Compound; Symmetry; Functional; Volume [Å^3/atom]; lab value
alpha-cristobalite SiO2; #92; r²SCAN; 14.3; volume 14.35 Å³/atom (diffraction)
CrV3O6; #146; GGA-PBE; 10.0; -